{"compound": "hcp Ag", "space_group": "P63/mmc", "method": "PBEsol", "D_calc [g/cm³]": 10.75, "average nearest-neighbour interatomic distance [Å]": 2.867, "cell length a [Å]": 2.867, "lattice constant c [Å]": 4.684, "average Ag-site bond length (12 nearest neighbors) [Å]": 2.867, "observed": "a = 2.93, c = 4.79 Å (diffraction); Ag (Fm-3m): density = 10.49 g/cm³ (at STP)"}
{"compound": "orthorhombic CdSn2ZnO4", "space_group": "Imm2, #44", "method": "LDA", "remark": "doubtful: it includes the strain energy of another functional's geometry", "formation enthalpy [eV/atom]": -1.28}
{"compound": "trigonal PdCo2Si6", "space_group": "P-3m1, #164", "system": "-4.5% biaxial strain parallel to (10-10), zero out-of-plane strain", "method": "LDA", "average nearest-neighbour interatomic distance [Å]": 2.211, "shortest center-to-vertex distance in the Pd coordination polyhedron [Å]": 2.348, "longest Pd–neighbour distance in the first coordination sphere [Å]": 2.478}
{"compound": "monoclinic Na6LiAuS4", "space_group": "C2/m, #12", "method": "PBE", "lowest ω_opt(Γ) (< 0 if imaginary) [cm^-1]": -41.11}
{"compound": "hcp iridium", "system": "(0001) plane strained biaxially by -2%", "method": "GFN1-xTB (tight binding)", "lowest ω_opt(Γ) (< 0 if imaginary) [cm^-1]": 63.75}
{"compound": "trigonal ordered Cd0.5Zn0.5O", "space_group": "P3m1, #156", "system": "(0001) plane strained biaxially by +2.4%", "method": "HSEsol", "theoretical energy band gap [eV]": 1.40}
{"compound": "orthorhombic ordered Zr0.5Ti0.5N", "space_group": "Cmmm, #65", "system": "(010) plane strained biaxially by -0.5%", "method": "LDA", "electronic density of states near the Fermi level (within about 0.4 eV) [states/eV per atom]": 0.385}
{"compound": "Ga8Te2Se3S3", "space_group": "P3m1", "method": "PBE+D3(BJ)", "mean atomic volume [Å3/atom]": 24.9}